Q: What does PBEsol give for iron distannide in Fmmm?
A: The density of states within about 0.4 eV of the Fermi energy is 0.533 states/eV per atom and the largest single-site spin moment (m_max) is 1.685 μ_B.
When FeSn2 (tetragonal, I4/mcm) is measured, the ordered moment is 1.6 μB (for Fe, neutron diffraction).

Task: estimate the PBEsol result for Ba3SrNi4Si4 in I4mm.
Answer: density of states within about 0.4 eV of the Fermi energy 0.729 states/eV per atom, G_VRH 15.84 GPa, VRH-averaged elastic modulus E 39.14 GPa, highest zone-center phonon frequency of the computed cell 359.7 cm⁻¹, mixing enthalpy with respect to P4/nmm BaNiSi and P4/nmm SrNiSi 0.502 meV per atom and Voigt-Reuss-Hill Poisson ratio ν_VRH 0.235

Task: estimate the PBEsol result for HfTi4ZrN6 in P4/mmm.
Answer: density of states within about 0.4 eV of the Fermi energy 0.379 states/eV per atom, G_VRH 181.4 GPa, VRH-averaged elastic modulus E 447.2 GPa, elastic constant C11 526.3 GPa, elastic constant C12 212.9 GPa and elastic constant C13 111.9 GPa

Q: What does HSE12s give for PbSi5C4Ge2 in P3m1?
A: The density of states within about 0.4 eV of the Fermi energy is 0.104 states/eV per atom.

Q: What does PBEsol give for YZr4O9 in P1 (7.5 GPa)?
A: The density of states within about 0.4 eV of the Fermi energy is 0.274 states/eV per atom.

Task: estimate the LDA result for Mg2LaYNi4Ga4 in C2/m.
Answer: density of states within about 0.4 eV of the Fermi energy 0.609 states/eV per atom

Task: estimate the PBEsol result for CuGa5O8 in F-43m.
Answer: density of states within about 0.4 eV of the Fermi energy 0.448 states/eV per atom, spin polarisation near the Fermi level -13.79 %, G_VRH 64.38 GPa, VRH-averaged elastic modulus E 172.5 GPa, elastic constant C11 245.0 GPa and elastic constant C12 145.9 GPa

Task: estimate the LDA result for CoPtAl2 in P2_1.
Answer: density of states within about 0.4 eV of the Fermi energy 0.714 states/eV per atom and largest single-site spin moment (m_max) 0.000 μ_B

Task: estimate the HSE06 result for Mo3Pt in P2/m.
Answer: density of states within about 0.4 eV of the Fermi energy 0.626 states/eV per atom

Q: What does r2SCAN give for fct CoPt?
A: The density of states within about 0.4 eV of the Fermi energy is 0.829 states/eV per atom, the spin polarisation near the Fermi level is -63.97 % and the largest single-site spin moment (m_max) is 2.171 μ_B.
Experiment gives it an ordered moment of 1.7 μB (for Co, on a powder).

Task: estimate the HSE12+SOC result for BaSr2ZrAl2O9 in P-3m1 (biaxially strained by -1% in the (0001) plane).
Answer: density of states within about 0.4 eV of the Fermi energy 0.364 states/eV per atom, strain-induced change in total energy 2.558 meV per atom and mean in-plane normal stress in the tension-positive convention -3.346 GPa

Q: What does HISS give for Nb3Cu2 in I4/mmm?
A: The density of states within about 0.4 eV of the Fermi energy is 0.424 states/eV per atom.

Q: What does LAK give for Y3AlSe2 in C2/m?
A: The density of states within about 0.4 eV of the Fermi energy is 0.225 states/eV per atom.

Task: estimate the rSCAN result for TaSi5C6 in P3m1.
Answer: density of states within about 0.4 eV of the Fermi energy 0.155 states/eV per atom

Task: estimate the r2SCAN result for TiVS4 in P2/m.
Answer: density of states within about 0.4 eV of the Fermi energy 0.381 states/eV per atom, spin polarisation near the Fermi level 74.01 % and largest single-site spin moment (m_max) 1.174 μ_B

Task: estimate the SOGGA result for Ta2Sb3As in P1.
Answer: density of states within about 0.4 eV of the Fermi energy 0.197 states/eV per atom

Q: What does PBEsol give for Mg6La4CuAg in Fmm2?
A: The density of states within about 0.4 eV of the Fermi energy is 0.840 states/eV per atom, the G_VRH is 19.99 GPa, the VRH-averaged elastic modulus E is 51.47 GPa, the highest zone-center phonon frequency of the computed cell is 262.1 cm⁻¹, the mixing enthalpy with respect to Pmm2 Mg3La2Ag and Pmm2 Mg3La2Cu is 1.986 meV per atom and the Voigt-Reuss-Hill Poisson ratio ν_VRH is 0.287.

Q: What does r2SCAN+SOC give for Nb4AsP3 in Cm?
A: The density of states within about 0.4 eV of the Fermi energy is 0.238 states/eV per atom.

Q: What does PBEsol give for Pt10CuNi in Imm2?
A: The density of states within about 0.4 eV of the Fermi energy is 1.541 states/eV per atom, the spin polarisation near the Fermi level is -10.92 %, the G_VRH is 66.48 GPa, the VRH-averaged elastic modulus E is 184.0 GPa, the highest zone-center phonon frequency of the computed cell is 199.3 cm⁻¹ and the largest single-site spin moment (m_max) is 0.700 μ_B.

Task: estimate the PBEsol result for MoW3Ir2Cu2 in C222.
Answer: density of states within about 0.4 eV of the Fermi energy 0.924 states/eV per atom, G_VRH 85.02 GPa, VRH-averaged elastic modulus E 232.7 GPa, highest zone-center phonon frequency of the computed cell 228.2 cm⁻¹, mixing enthalpy with respect to I4/mmm W2IrCu and I4/mmm Mo2IrCu -3.032 meV per atom and Voigt-Reuss-Hill Poisson ratio ν_VRH 0.368

Q: What does r2SCAN+D3(BJ) give for SrZn2 in Imma (at the lattice parameters of SrAl2)?
A: The density of states within about 0.4 eV of the Fermi energy is 0.612 states/eV per atom.

Q: What does LDA give for Ca2ReNi2 in C2/m?
A: The density of states within about 0.4 eV of the Fermi energy is 0.891 states/eV per atom.

Task: estimate the LDA result for Hf4Ge4SeS3 in I4mm (remark: doubtful).
Answer: density of states within about 0.4 eV of the Fermi energy 0.122 states/eV per atom

Q: What does r2SCAN give for Ag3Cd2BiO6 in C2/m (biaxially strained by -3% in the (010) plane)?
A: The density of states within about 0.4 eV of the Fermi energy is 0.165 states/eV per atom, the strain-induced change in total energy is 19.44 meV per atom and the mean in-plane normal stress in the tension-positive convention is -6.677 GPa.

Task: estimate the LDA result for Ta2VN3 in P-62c.
Answer: density of states within about 0.4 eV of the Fermi energy 0.268 states/eV per atom

Task: estimate the PBEsol result for Sc2Ag3 in I4/mmm.
Answer: density of states within about 0.4 eV of the Fermi energy 0.696 states/eV per atom

Task: estimate the PBEsol result for Ba4InGa5Si2 in Imm2.
Answer: density of states within about 0.4 eV of the Fermi energy 0.581 states/eV per atom

Q: What does rVV10 give for TiMo3Se2Te6 in P3m1 (+1% uniaxial deformation along [1-100])?
A: The density of states within about 0.4 eV of the Fermi energy is 0.327 states/eV per atom, the strain-induced change in total energy is 0.751 meV per atom and the uniaxial stress (tension positive) is 0.957 GPa.

Q: What does r2SCAN give for Ba2Sr2Mg4Si3Ge in I4mm?
A: The density of states within about 0.4 eV of the Fermi energy is 0.096 states/eV per atom, the highest zone-center phonon frequency of the computed cell is 292.9 cm⁻¹ and the mixing enthalpy with respect to P4mm BaSrMg2Si2 and P4mm BaSrMg2Ge2 is -0.398 meV per atom.

Task: estimate the HISS result for BaCuSn3 in I4mm.
Answer: density of states within about 0.4 eV of the Fermi energy 0.224 states/eV per atom

Task: estimate the LDA result for NiCu4 in I4/m.
Answer: density of states within about 0.4 eV of the Fermi energy 0.490 states/eV per atom

Q: What does r2SCAN+D3(BJ)+SOC give for LaY2Rh3C6 in C2?
A: The density of states within about 0.4 eV of the Fermi energy is 0.190 states/eV per atom.